Calculated properties

Crystal, Symmetry, System, Functional, Remark, ω_max(Γ) [1/cm], lab value
ScIn2AlO6, R3, -, SevenNet-l3i5 (machine-learned potential), without LO-TO splitting, 617, -
SnS2, I-42d, -, SevenNet-l3i5 (machine-learned potential), doubtful: it relaxed to a cell whose proportions differ from the given one's by over 8%; without LO-TO splitting, 351, "SnS2 (P-3m1): highest zone-centre phonon = 339 cm⁻¹ (single crystal, room-temperature far-infrared reflectivity)"
SiGe, P63mc, -, LDA, without LO-TO splitting, 495, "Si0.5Ge0.5 (diamond-type random alloy, Fd-3m): highest zone-centre phonon = 490 cm⁻¹ (film, 300 K, Raman scattering)"
RuCo2NiSi8, Cm, -, SevenNet-0 (machine-learned potential), doubtful: it relaxed to a cell whose proportions differ from the given one's by over 8%; without LO-TO splitting, 373, -
ordered CdS0.5Se0.5, P3m1, "+2.25% biaxial strain in (0001), no Poisson relaxation", PBE+D4, without LO-TO splitting, 246, -
ordered PbS0.9Se0.1, C2/m, -, PET-OMAD-S (machine-learned potential), without LO-TO splitting, 217, -
TaVO4, P-421m, -, MACE-MPA-0 (machine-learned potential), without LO-TO splitting, 824, -
B1 BaTe, -, -3% uniaxial deformation along [111], PBEsol, without LO-TO splitting, 99, -
In2GaBTe6, P-6m2, -, MACE-MPA-0 (machine-learned potential), without LO-TO splitting, 377, -
TiWNi2, P4/mmm, -, MACE-MPA-0 (machine-learned potential), without LO-TO splitting, 187, -
LaSi2TaO8, I-4m2, -, PBE, without LO-TO splitting, 1008, -
SrAuAs, P63/mmc, "+3% biaxial strain in (10-10), no Poisson relaxation", r2SCAN, without LO-TO splitting, 137, -
BiSbSe2Te, -, isolated sheet, PBEsol, without LO-TO splitting, 189, -
H2FeO2, -, "isolated sheet, under an in-plane biaxial strain of +1%", LDA, without LO-TO splitting, 3586, -
MgSiO3, Imm2, relaxed from the Imm2 structure, rigid-ion Morse (force field), without LO-TO splitting, 954, "MgSiO3 (R-3): highest zone-centre phonon = 802 cm⁻¹ (powder, 293 K, Raman spectroscopy)"
ordered Hf0.5Zr0.5C, P4/mmm, -3% uniaxial deformation along [100], PET-OMAD-S (machine-learned potential), without LO-TO splitting, 548, -